In the lab, LiAg2Al (Fm-3m) shows a volume of 15.74 Å³/atom (diffraction). Within rSCAN, LiAg2Al intermetallic (No. 225) is found to have an average volume per atom of 15.5 Å^3/atom.
Within r²SCAN, Zr3VO8 (zirconium vanadium oxide) (No. 221) (at a pressure of 4 GPa) is found to have a net magnetic moment μ of 0.08 Bohr magnetons per atom.
MnPtGe (P63/mmc) was studied in PBE, where its theoretical density equals 11.73 g/cm³, its mean nearest-neighbour (NN) spacing equals 2.604 Å, its unit-cell parameter a equals 4.334 Å, its lattice constant c equals 5.614 Å and its average of the 11 shortest interatomic distances from the Ge site equals 2.758 Å.
IrCoSi4 (iridium cobalt silicide) (No. 166) was studied in PET-OMat-S (machine-learned potential), where its incompressibility equals 167 GPa.